First-principles data

Calculations on Mg4Pt2InAl [P-6m2] with DFT (PBEsol) yield a bulk modulus B of 92 GPa.

In experiments on unstrained InN (P63mc), the volume is 15.39 Å³/atom (diffraction). Calculations on InN [F$\bar{4}$3m] (biaxial ε$_{∥}$ = -1.2%, (001) plane) with DFT (PBEsol) yield a volume per atom of 15.4 Å^3/atom.

With r2SCAN+D4, we obtain for Zn$_{3}$CdBe$_{2}$Te$_{6}$ [P3m1] (remark: doubtful: it includes the strain energy of another functional's geometry) a formation energy per atom of -0.48 eV/atom.

With r2SCAN meta-GGA, we obtain for Al$_{3}$BP$_{3}$Sb [Pmm2] (lattice fixed to that of Al$_{3}$BP$_{3}$As) a mean distance to the closest neighbouring atom of 2.266 Å and a mean distance between the antimony site and the 4 closest atoms of 2.456 Å.

With DFT (PBEsol), we obtain for IrTa [Pnma] a bulk modulus B of 263 GPa.

With Hartree-Fock, we obtain for KS [P63/mmc] a volume per atom of 34.1 Å^3/atom.

With PET-MAD-S 1.6 (machine-learned potential), we obtain for Ag4AuSn [C2] (-2.4% uniaxial strain along [001]) (remark: without LO-TO splitting) a highest optical phonon frequency at Γ of 160 cm^-1.

Calculations on D019 GaFe$_{3}$ (biaxial ε$_{∥}$ = +1.6%, (10$\bar{1}$0) plane) with WC yield a calculated bandgap of 0.00 eV.

Calculations on Mg4RhAg [P4/mmm] (at 3 GPa) with PET-OMAD-S (machine-learned potential) yield a volume per atom of 16.9 Å^3/atom.

Calculations on SnHfS$_{2}$Te$_{2}$ [P3m1] with r2SCAN+D3(BJ) yield a volume per atom of 27.2 Å^3/atom.

With HISS, we obtain for GaIn$_{3}$As$_{2}$P$_{2}$ [Pmm2] a volume per atom of 25.1 Å^3/atom.

With MS2, we obtain for CoB [P6$_{3}$/mmc] (lattice fixed to that of IrB) an electron spin polarization in an energy window around E$_{F}$ of -11.23 %.